Simulation summary

Ge1 S1 Se1 [P21/m] by DFT (LDA) => compression modulus 49 GPa
B1 Sc3 Sn1 [Pm-3m] by DFT (LDA) => compression modulus 93 GPa
Ca1 Cl1 P1 Sr1 [P4/mmm] by WC => compression modulus 44 GPa
Ga1 In1 Se2 [P-6m2] by MACE-MPA-0+D3(BJ) (machine-learned potential) => compression modulus 32 GPa
C2 Nb1 Ta1 [P-3m1] by SevenNet-l3i5 (machine-learned potential) => compression modulus 269 GPa
stishovite (SiO2) by DFT-PBE => compression modulus 270 GPa [experiment: bulk modulus 300 GPa (stishovite, adiabatic, derived from shock data, shock Hugoniot data)]
Ir by DFT-r2SCAN => compression modulus 365 GPa [experiment: bulk modulus 357 GPa]
Co [Fm-3m] by DFT-PBEsol => compression modulus 246 GPa [experiment: bulk modulus 182 GPa (300 K)]
Mo1 N2 Zr1 [P4/mmm] by DFT-PBEsol => compression modulus 306 GPa
Y2Ni2BiSb [R3m] by PET-OMat-S (machine-learned potential) => compression modulus 83 GPa
Cu2 O4 Si1 [I41/amd] by SevenNet-l3i5 (machine-learned potential) => compression modulus 84 GPa
Hg5 S3 Se2 [I-4m2], on the lattice of Cd5S3Se2 by DFT-PBEsol => compression modulus 64 GPa